WZrS3Se, free-standing 2D crystal by DFT-PBEsol -> N(E) within ~0.2 eV of E_F 0.510 states/eV per atom
iridium (Ir) by DFT-PBE -> elastic stiffness constant C44 257.4 GPa, ν_VRH 0.240, isotropic aggregate V_P 5.417 km s⁻¹, transverse acoustic velocity v_T in polycrystalline form 3.170 km s⁻¹, θ_D from elastic constants 429.0 K; vs measured: C44 256 GPa (single crystal, 300 K), Poisson's ratio 0.26, longitudinal speed of sound 5380 m/s (fcc, 293 K), transverse speed of sound 3.14 km/s (cubic, 0 K), Debye temperature 425 K (fcc, 0 K)
Ba2SbF [P4/mmm] by RPBE -> elastic stiffness constant C13 11.68 GPa, elastic stiffness constant C33 64.82 GPa, elastic stiffness constant C44 16.28 GPa, ν_VRH 0.243, isotropic aggregate V_P 3.587 km s⁻¹, transverse acoustic velocity v_T in polycrystalline form 2.091 km s⁻¹
SnSiO4 [F-43m] by DFT-PBEsol -> frequency of the lowest Γ-point optical mode (negative values denote imaginary frequencies) -117.5 cm⁻¹, average high-frequency dielectric constant 2.234, direction-averaged n(0) 1.495, Δn (n_e − n_o) 0.000